According to r2SCAN meta-GGA, orthorhombic InGaAl4As6 in C222 has an electron band mass of 0.12 mₑ. At the DFT (PBE) level, VTaSe4 in Cmmm shows an average DOS within approximately ±0.2 eV of the Fermi level of 0.692 states/eV per atom, a degree of spin polarisation around EF of 74.03 % and a largest on-site spin moment of 1.594 Bohr magnetons. According to PBE+D3(BJ), trigonal Mo4S4Se3Te in P3m1 (+2.25% isotropic strain within the (0001) plane) has a strain energy per atom of 13.01 meV per atom and an average in-plane stress (tensile positive) of 4.906 GPa. At the DFT (PBEsol) level, rhombohedral In3SbS3 in R3c (at the lattice parameters of Ag3SbS3) shows an average nearest-neighbor distance of 2.589 Å and an average nearest-neighbor distance at the 3-coordinate In site of 2.578 Å. According to DFT (PBEsol), hexagonal Pd2Pb in P63/mmc has a theoretical E_gap of 0.00 eV. At the rev-vdW-DF2 level, NiPS3 in C2/m (+1% biaxial strain in the (001) plane, other dimensions held) shows a total magnetic moment per atom of 0.00 μB per atom. According to DFT-LDA, orthorhombic TiNbRu4Al2 in Pmm2 (remark: doubtful: it includes the strain energy of another functional's geometry) has an E_f of -0.39 eV/atom. According to DFT (PBE), monoclinic InCu7O4 in P2/m (+1.5% axial strain in the [001] direction) has an a-axis lattice constant of 4.380 Å, a lattice parameter b of 5.909 Å, a c of 6.936 Å, a density of 5.857 g/cm3, an average nearest-neighbor distance of 1.922 Å and a shortest In–neighbor distance in the first coordination shell of 2.499 Å. At the PW91 level, hexagonal Li2MgSb in P63/mmc (remark: doubtful: the cell is unstable against strain in DFT) shows an elastic stiffness coefficient c11 of 24.33 GPa, an elastic stiffness coefficient c12 of 49.68 GPa, an elastic stiffness coefficient c13 of 8.03 GPa, an elastic stiffness coefficient c33 of 55.01 GPa and an elastic stiffness coefficient c44 of 12.25 GPa. According to PET-OMat-S (machine-learned potential), Ge2Au2Te5 in P3m1 (remark: doubtful: it includes the strain energy of another functional's geometry) has a total energy with respect to the P-3m1 configuration with 29% unlike-atom pairs of 16.22 meV per atom. According to DFT (PBEsol), Ca3ZrSn2O9 in Cmmm has a theoretical lowest direct bandgap of 2.869 eV. According to DFT (PBEsol), CaC2-I in I4/mmm has an average volume per atom of 15.6 Å3/atom. In experiments on CaC2 (P-1), the volume is 16.32 Å³/atom (diffraction). At the DFT-LDA level, trigonal Sn5Si7 in P3m1 (+0.8% isotropic strain within the (10-10) plane) shows a strain energy per atom of 1.474 meV per atom and an average in-plane stress (tensile positive) of 1.039 GPa. At the SevenNet-0 (machine-learned potential) level, tetragonal TeMoO6 in P4/mmm shows an average volume per atom of 14.1 Å3/atom. According to DFT-LDA, rhombohedral NiZnTe2 in R3m has an average DOS within approximately ±0.2 eV of the Fermi level of 0.745 states/eV per atom and an average electron speed at the Fermi level of 4.655 10⁵ m/s. At the PBE0@PBE level, a two-dimensional structure of HfZrS2Se2 (under an in-plane biaxial strain of -1.5%) shows a theoretical lowest direct bandgap of 2.124 eV.